DFT results

| Crystal | Space group | Case | Functional | Remark | Result | lab value |
|---|---|---|---|---|---|---|
| ordered Cs0.5Rb0.5Br | Fm-3m | start: r²SCAN | GW (G₀W₀@r2SCAN) | - | calculated band-gap energy 7.21 eV | - |
| SrV8O20 | P2 | - | r2SCAN+U | - | net spin moment 0.00 Bohr magnetons per atom | - |
| Nowotny–Juza LiZnP | - | - | DFT (r2SCAN) | - | calculated band-gap energy 1.59 eV | band gap 2.04 eV (direct) |
| ReZn | R-3m | - | DFT (r2SCAN) | - | energy above the lowest-energy combination of other phases 14 meV per atom | - |
| Gd4O4Se3 | Amm2 | - | DFT (PBE) | - | largest atomic magnetic moment 6.79 μB; μ0M 0.00 T; min(E_non-FM) − EFM -9 meV per magnetic atom | - |
| NaEuHf2O6 | Cmmm | - | DFT (r2SCAN) | - | V/N 13.1 Å3/atom | - |
| ScGaO3 | R-3 | - | vdW-DF-cx | - | net spin moment 0.00 Bohr magnetons per atom | - |
| Sm4Mg13Ni4Cd3 | Immm | - | DFT (r2SCAN) | 4f moments left out | net spin moment 0.00 Bohr magnetons per atom | - |
| Z phase (CrNbN) | - | - | DFT (PBE) | - | V/N 11.2 Å3/atom | volume 11.36 Å³/atom (diffraction) |
| UCo3NiB | P6/mmm | - | DFT (r2SCAN) | - | formation energy from the elements -0.22 eV/atom | - |
| Ba(ClO3)2 | Fdd2 | - | hybrid DFT (HSE06) | - | calculated band-gap energy 7.13 eV | - |
| HfMn2Si2 | I4/mmm | - | DFT (r2SCAN) | - | largest atomic magnetic moment 2.26 μB; μ0M 0.71 T; spin polarization ratio at the Fermi energy (absolute value) 10 %; min(E_non-FM) − EFM 20.8 meV per magnetic atom | - |
| USb2 | P4/nmm | - | r2SCAN+rVV10 | - | formation energy from the elements -0.52 eV/atom | formation enthalpy -176 kJ/mol (298 K) |
| VCr2C2 | Cmcm | compare: mixture | DFT (PBEsol) | - | Eg (PBEsol) 0.00 eV | - |
| Sn3Se4 | Pbam | - | DFT (PBE) | - | calculated band-gap energy 0.00 eV | - |
| HgMn2O4 | I41/amd | - | DFT (r2SCAN) | - | largest atomic magnetic moment 3.25 μB; μ0M 0.00 T; min(E_non-FM) − EFM -56 meV per magnetic atom | - |
| Mn5As4 | P63/mcm | - | DFT (r2SCAN) | - | formation energy from the elements -0.22 eV/atom | - |
| Li2MgTiO4 | P4122 | - | hybrid DFT (HSE06) | - | calculated lowest direct bandgap 5.06 eV | - |
| LuSc2Hf6 | R3m | - | DFT (PBEsol) | - | crystal density 10.95 g/cm^3; density of states at the Fermi level 1.30 per eV per atom | - |
| BaCe3O4Cl4 | P4mm | - | r2SCAN+D3 | - | V/N 19.3 Å3/atom | - |
| Sc4PtB2As | I4/mcm | - | DFT (r2SCAN) | - | V/N 15.8 Å3/atom | - |
| ThOsIrSi2 | P4/nmm | - | DFT (r2SCAN) | - | shear modulus G 75 GPa; Young's modulus 200 GPa | - |
| YPt4Al4 | P4/nmm | - | DFT (r2SCAN) | - | crystal density 10.87 g/cm^3; energy above the lowest-energy combination of other phases 41 meV per atom; atomisation energy per atom 5.72 eV/atom; density of states at the Fermi level 0.45 per eV per atom | - |
| TmHg | Pm-3m | - | DFT (PBE) | - | V/N 24.8 Å3/atom | volume 23.96 Å³/atom (diffraction) |